Computed values

Fe5Si2S [P4/mmm]
functional: r²SCAN
computed band gap: 0.00 eV

MgFe2RuO6 [R3]
functional: HSE
computed band gap: 1.60 eV

CaNb₂O₄ [Pbcm, No. 57]
functional: HSE
computed band gap: 2.14 eV

Ti₃CrO [Pm3̄m, No. 221]
functional: r²SCAN
computed band gap: 0.00 eV

HgIn₂Te₂ [P3̄m1, No. 164]
functional: r2SCAN+rVV10
remark: without spin-orbit coupling
computed band gap: 0.06 eV

TaMoO₄ [Cmmm, No. 65]
functional: HSE
computed band gap: 1.13 eV

Rb₂PdCr₂Te₂Se₂ [Fmm2, No. 42]
functional: HSE
computed band gap: 1.42 eV

MnFe₂O₄ [Pc, No. 7]
functional: r2SCAN+U
computed band gap: 2.57 eV
lab value: MnFe2O4 (Fd-3m): band gap = 1.5 eV (nanostructure, 6 nm, diffuse reflectance)